Simulation summary

compound	symmetry	system	theory	result	measured
CrNiNa2F7	Imma	(001) in-plane biaxial strain of -0.5%	r²SCAN	cell parameter a 7.105 Å; b-axis length 10.15 Å; lattice parameter c 7.409 Å; ρ_calc 3.602 g/cm³; mean distance to the closest neighbouring atom 1.991 Å; minimum first-shell distance around Cr 1.906 Å	CrNiNa2F7 (Imma): a = 7.183, b = 10.224, c = 7.414 Å (diffraction, on the paper's own axes)
ordered Ge1.5Si1.5N4	R3	-3% [0001] uniaxial strain	HSE06	cell parameter a 9.399 Å; lattice parameter c 5.561 Å; ρ_calc 4.850 g/cm³; mean distance to the closest neighbouring atom 1.750 Å; minimum first-shell distance around N 1.715 Å; longest center-to-vertex distance in the N coordination polyhedron 1.834 Å	-
SnV4C2Se	P-6m2	-	r²SCAN	cell parameter a 3.156 Å; lattice parameter c 11.95 Å; ρ_calc 6.853 g/cm³; mean distance to the closest neighbouring atom 2.225 Å	-
C6H4BrNO	P2_1	-	r²SCAN+D3(BJ)	cell parameter a 7.451 Å; b-axis length 3.828 Å; lattice parameter c 11.29 Å; ρ_calc 2.002 g/cm³; mean distance to the closest neighbouring atom 1.213 Å; angle between the a and c axes of the conventional cell 106.6 °	a = 6.436, b = 3.837, c = 12.878 Å (single crystal, 100 K, single-crystal diffraction, on the paper's own axes)
Co3PtCu	R3m	at 2.5 GPa	r²SCAN	cell parameter a 2.587 Å; lattice parameter c 31.18 Å; ρ_calc 12.01 g/cm³; mean distance to the closest neighbouring atom 2.489 Å; minimum first-shell distance around Cu 2.527 Å; longest center-to-vertex distance in the Cu coordination polyhedron 2.587 Å	-
Sr3V2O8 (strontium orthovanadate)	R-3m	(10-10) in-plane biaxial strain of +1%	HSE06	cell parameter a 5.617 Å; lattice parameter c 20.26 Å; ρ_calc 4.392 g/cm³; mean distance to the closest neighbouring atom 1.883 Å; minimum first-shell distance around O 1.684 Å; longest center-to-vertex distance in the O coordination polyhedron 1.710 Å	unstrained Sr3V2O8 (R-3m): a = 5.621, c = 20.1 Å (diffraction)
ordered Zr0.75Ti0.25O2	P-43m	-	HSE06	cell parameter a 5.063 Å; ρ_calc 5.751 g/cm³; mean distance to the closest neighbouring atom 1.994 Å; minimum first-shell distance around Zr 2.096 Å; longest center-to-vertex distance in the Zr coordination polyhedron 2.329 Å	-
Al4SiC4	P6_3mc	pressure: 1.5 GPa	HSE06	cell parameter a 3.261 Å; lattice parameter c 21.61 Å; ρ_calc 3.072 g/cm³; mean distance to the closest neighbouring atom 1.929 Å; minimum first-shell distance around Al 1.902 Å; longest center-to-vertex distance in the Al coordination polyhedron 2.136 Å	Al4SiC4 (hexagonal, P63mc) at ambient pressure: density 3.03 g/cm³; Al4SiC4 (8H, P63mc) at ambient pressure: a = 3.277, c = 21.676 Å (X-ray diffraction)
C5H4N2O2	P21/m	-	HSE06+D3	cell parameter a 5.986 Å; b-axis length 6.210 Å; lattice parameter c 7.434 Å; ρ_calc 1.611 g/cm³; mean distance to the closest neighbouring atom 1.152 Å; angle between the a and c axes of the conventional cell 112.2 °	a = 6.008, b = 6.352, c = 7.483 Å (single crystal, 293 K, single-crystal X-ray diffraction, on the paper's own axes)
Ni20Mg3B6	Fm-3m	-	PBE	cell parameter a 10.55 Å	a = 10.569 Å (diffraction)
CoRu3Hf4	Pmmm	-	PBEsol	cell parameter a 3.187 Å; b-axis length 4.502 Å; lattice parameter c 8.987 Å; ρ_calc 13.86 g/cm³; mean distance to the closest neighbouring atom 2.737 Å; minimum first-shell distance around Co 2.720 Å	-
Nb2Ta6Sc	P-3m1	-2% [11-20] uniaxial strain	r²SCAN	cell parameter a 4.718 Å; lattice parameter c 8.772 Å; ρ_calc 13.13 g/cm³; mean distance to the closest neighbouring atom 2.811 Å; minimum first-shell distance around Nb 2.767 Å; longest center-to-vertex distance in the Nb coordination polyhedron 2.944 Å	-